Formula & Space group & Case & Functional & Computed electronic band gap [eV] & experiment \\
\hline
AlCuNiTi & #216 & P = 4 GPa & PBEsol+DMFT & 0.00 & - \\
Cu2ScLa & #225 & - & HISS & 0.00 & - \\
Zn2Cd3S4Te & #160 & - & HSE06 & 1.16 & - \\
TlPbCsCl6 & #149 & +2% (11-20) biaxial strain, out-of-plane dimension fixed & HSE06 & 3.02 & - \\
GaNiLa2 & #160 & - & PBEsol+DMFT & 0.00 & - \\
Zr2RuRh & Fm-3m & - & HSEsol & 0.00 & - \\
rock-salt calcium telluride & #225 & - & HSE06 & 2.32 & optical gap 4.1 eV \\
Al2In4AsSb5 & #156 & - & HSE06 & 0.30 & - \\
CuCNS & #186 & (10-10) biaxial strain, ε = +1% & optPBE-vdW & 2.10 & unstrained CuCNS (P63mc): band gap 3.6 eV \\
Al6Si5 & R-3c & -0.8% biaxial strain in the (0001) plane & r2SCAN & 0.68 & - \\
TlLaSeTe & #160 & - & HSE06 & 1.86 & - \\
SrGeSO6 & #149 & - & evGW0@r2SCAN & 6.79 & - \\